DFT results

Experimentally, BrNZr (Pmmn) has a = 4.116, b = 3.581, c = 8.701 Å (on the paper's own axes). When FeOCl-type BrNZr is calculated with PBE+D3(BJ), the unit-cell parameter a is 3.603 Å, the lattice parameter b is 4.108 Å, the unit cell dimension c is 8.667 Å, the volumetric mass density is 4.793 g cm⁻³, the average nearest-neighbor distance ⟨d$_{NN}$⟩ is 2.345 Å and the average interlayer distance d is 8.667 Å.
When the point defect Fe$_{Ga}$ (site 1 of 2) in AlGa$_2$P$_3$ (P3m1, #156) (substituted fraction x = 1/8) is calculated with PBEsol, the unit-cell parameter a is 3.832 Å, the unit cell dimension c is 9.412 Å, the doped-site bond distance d$_{avg}$, averaged over the 4 nearest neighbours is 2.243 Å and the lattice volume change on a per-atom basis is -1.330 %.
When the point defect Nb$_{Ti}$ in ordered Hf$_{0.75}$Ti$_{0.25}$N (Pm$\bar{3}$m, #221) (substituted fraction x = 1/4) is calculated with PBEsol, the unit-cell parameter a is 4.442 Å, the doped-site bond distance d$_{avg}$, averaged over the 6 nearest neighbours is 2.277 Å and the lattice volume change on a per-atom basis is 0.440 %.
Experimentally, Ce2O2Te (I4/mmm) has a = 4.082, c = 12.947 Å (X-ray diffraction). We ran PBE on Ce$_2$O$_2$Te (I4/mmm, #139) and found that its unit-cell parameter a is 4.050 Å, its unit cell dimension c is 12.87 Å, its volumetric mass density is 6.923 g cm⁻³, its average nearest-neighbor distance ⟨d$_{NN}$⟩ is 2.584 Å and its smallest interatomic separation is 2.354 Å.